We ran r2SCAN on Ti₉C₂N₄ (P3̄c1) and found that its incompressibility is 230 GPa. We ran r2SCAN on Zr₈O₂N (P3̄m1) and found that its incompressibility is 128 GPa. We ran r²SCAN+U on Cu₈CoAl₁₅O₃₂ (C2/m) and found that its ρ is 4.72 g/cm³ and its E_hull (compound itself excluded from the hull) is 39 meV/atom. When ZrMoSi (Pnma) is calculated with RPBE (remark: −2.18 eV on another face), the nitrogen adsorption energy calculated with the RPBE functional is -1.64 eV. We ran r2SCAN on Zr₄CuGe (P4/mcc) and found that its net magnetization is 0.0 Bohr magnetons per atom. As measured, Rb2AgPS4 (P-1) has a band gap of 2.6 eV (298 K, diffuse reflectance). When Rb₂AgPS₄ (P1̄) is calculated with an optimally tuned hybrid with spin-orbit coupling, the theoretical E_gap is 4.5 eV. We ran r²SCAN+rVV10 on Sc5SbS4 (Immm) and found that its incompressibility is 97 GPa. When HgBiP(112̄0) (P3m1) is calculated with r²SCAN+rVV10, the work function is 4.2 eV. When ZnGa₁₀O₁₆ (R3m) is calculated with r2SCAN, the ρ is 6.01 g/cm³, the E_hull (compound itself excluded from the hull) is 22 meV/atom and the cohesion energy is 4.79 eV/atom. We ran r2SCAN on the (001) surface of LaMnSi (P4/nmm) (remark: on (001), next to La) and found that its NH₃ dissociated-state energy with the fragments next to each other (r2SCAN meta-GGA) is -1.60 eV. When Y4BCl5 (C2/m) is calculated with r²SCAN+rVV10, the elongation of the Wulff shape is 2.35, the flatness of the equilibrium crystal shape is 1.269, the fractional area of the dominant set of symmetry-equivalent faces on the Wulff polyhedron is 43 %, the mean surface energy of the equilibrium morphology is 0.41 J m⁻², the nanoparticle formation energy (size 5 nm) is -1.912 eV/atom and the ECS sphericity is 0.78. When Hg₈Zn₇BeS₁₆ (P1) is calculated with r²SCANh, the theoretical fundamental gap including spin–orbit effects is 1.44 eV, the ρ is 6.06 g/cm³ and the E_hull (compound itself excluded from the hull) is 63 meV/atom. We ran r2SCAN on Co₇Si₁₆Sb(331) (Fm3̄m) (NM calculation) and found that its E_surf is 1.3 J m⁻². We ran r2SCAN on Li₃Nd₃Mo₂O₁₂(110) (Ia3̄d) and found that its E_surf is 0.9 J m⁻². When La2ZnPdO6 (P21/c) is calculated with HSE06, the minimum vertical separation between the two lowest conduction bands near the CBM (HSE06, up to 5 eV) is 0.01 eV. We ran HSE06 with spin-orbit coupling on AgBiO₂ (P2₁/m) and found that its theoretical E_gap is 2.2 eV. When K4CS4 (P-43m) (no spin) is calculated with HSEsol, the theoretical E_gap is 2.6 eV. We ran HSE06+D3 on CuAl₂AsSe₂ (I4̄m2) and found that its theoretical Eg^dir is 1.93 eV, its theoretical fundamental gap including spin–orbit effects is 1.86 eV, its ρ is 4.54 g/cm³ and its E_hull (compound itself excluded from the hull) is 17 meV/atom. When CuCd₂AlTe₄ (I4̄2m) is calculated with r2SCAN, the ρ is 5.52 g/cm³, the E_hull (compound itself excluded from the hull) is 15 meV/atom and the cohesion energy is 2.82 eV/atom. We ran r²SCAN+rVV10 on Sc₆SbSe₄ (Cmcm) and found that its incompressibility is 84 GPa. We ran r2SCAN on ordered ZnTe₀.₂Se₀.₈(100) (I4̄m2) and found that its E_surf is 0.4 J m⁻². We ran r2SCAN on Y₂ZrO₅ (Pnma) and found that its E_f is -3.8 eV/atom. When ilmenite-type CdTiO₃(0001) is calculated with r2SCAN, the ionization potential is 5.8 eV. We ran r2SCAN on NiRhP₆ (C2/m) (remark: the magnetic order is undecided) and found that its net magnetization is 0.0 Bohr magnetons per atom. When ZrCoGa(112̄1) (P6̄2m) is calculated with RPBE, the hydrogen adsorption energy calculated with the RPBE functional is -0.79 eV, the ΔE_ads(NH) at the RPBE level is -0.89 eV and the ΔE(*H) − ΔE(*NH) (GGA-RPBE) is 0.10 eV. When interstitial As in In4Sn3O12 (P-1) is calculated with the study of a defect (r²SCAN, against HSE06's band edges), the formation energy of the defect with the Fermi level at mid-gap, under growth conditions that favour it is -2.13 eV and the interstitial formation energy at mid-gap (elemental reference) is -2.13 eV. When Mn₂Si(001) (I4/mmm) is calculated with r2SCAN, the E_surf is 2.4 J m⁻². When BaSiP2 (C2/c) is calculated with HSE06, the theoretical E_gap is 1.4 eV. When Sc₂ZrC₂ (R3̄m) is calculated with r2SCAN, the net magnetization is 0.0 Bohr magnetons per atom. When Sr2RhO4 (I41/acd) is calculated with r2SCAN, the elongation of the Wulff shape is 1, the flatness of the equilibrium crystal shape is 1.4, the fractional area of the dominant set of symmetry-equivalent faces on the Wulff polyhedron is 43 %, the mean surface energy of the equilibrium morphology is 0.889 J m⁻², the nanoparticle formation energy (size 5 nm) is -2.109 eV/atom and the ECS sphericity is 0.85. When Ba₄Mo₃O₁₀ (P2₁) is calculated with r2SCAN, the incompressibility is 102 GPa. We ran a hydrogen-like model (on r²SCAN+rVV10's band mass) on the H interstitial in AgZnInSe₃ (Cm) (remark: a hydrogen-like estimate) and found that its trap depth of the deepest defect level, relative to the nearest band edge is 0.01 eV and its donor transition level below the conduction band minimum is 0.01 eV.